Calculated properties

Within r2SCAN meta-GGA, Zr3Pt2Al (Fd-3m) (remark: the magnetic order is undecided) is found to have a site magnetic moment (max.) of 0.24 μ_B, a saturation magnetization of 0.14 T and a magnitude of the spin polarisation P at the Fermi energy of 29 %.
Within DFT (PBE), BaSrCrRuO6 (F-43m) is found to have a site magnetic moment (max.) of 1.89 μ_B and a saturation magnetization of 0.00 T.
Within r²SCAN+rVV10, O3-NaCrO2 (R-3m) is found to have a site magnetic moment (max.) of 2.41 μ_B, a saturation magnetization of 0.00 T and an energy by which FM order is favored over the best competing order of -35 meV per magnetic atom.
Within r2SCAN meta-GGA, Ba3CoNb2O9 (P-3m1) is found to have a site magnetic moment (max.) of 2.60 μ_B and a saturation magnetization of 0.00 T. In the lab, it shows an ordered moment of 1.02 μB (for Co, 0.244 K, neutron powder diffraction) and a saturation moment per atom of 0.1 μB (powder, in a saturating field, 0.5 K, SQUID magnetometry).